ScAlN2 (P3m1)
functional: HSE06 hybrid DFT
calculated smallest direct gap: 4.612 eV

Cd1 Hg1 S3 Zn1 (Imm2), applied [001]–[100] shear of +4.5%
functional: DFT-LDA
hole mass (harmonic mean over directions): 0.192 m_e
energy relative to the unstrained cell: 4.471 meV/atom
shear stress: 1.425 GPa

TaSe2 (P63/mmc)
functional: vdW-DF-cx
density of states within about 0.2 eV of the Fermi level: 0.780 states/eV per atom

Cu1 Zr1 (R-3m)
functional: DFT (PBE)
calculated band gap: 0.00 eV

Cd2 Hg1 S2 Se1 (Cm)
functional: DFT (PBE)
calculated band gap: 0.26 eV

Al4 As2 N1 P1 (I-4)
functional: DFT (PBEsol)
volume: 18.3 Å³ per atom

Ca1 Cd1 Cl4, freestanding sheet
functional: HSE06 hybrid DFT
ionization energy: 9.01 eV

C2 Ta1 Ti1 (P4/mmm), +1% [100] uniaxial strain
functional: DFT (PBEsol)
remark: without LO-TO splitting
highest zone-center phonon: 642 cm⁻¹

ordered Sn0.5Ge0.5In2Te4, freestanding sheet
functional: HSE06 hybrid DFT
remark: doubtful: this k-mesh is coarse for a metal
work function: 5.33 eV

C3 Ta2 Ti1 (P-3m1), fixed Ta2VC3 cell
functional: DFT (PBE)
remark: doubtful
density of states at the Fermi level: 0.322 states/eV per atom

Bi1 Nb1 O4 (Cmmm)
functional: r2SCAN meta-GGA
electron effective mass: 0.61 electron masses

In1 K1 P2 S7 (C2)
functional: DFT (PBEsol)
volume: 24.7 Å³ per atom
lab value: volume 24.74 Å³/atom (diffraction)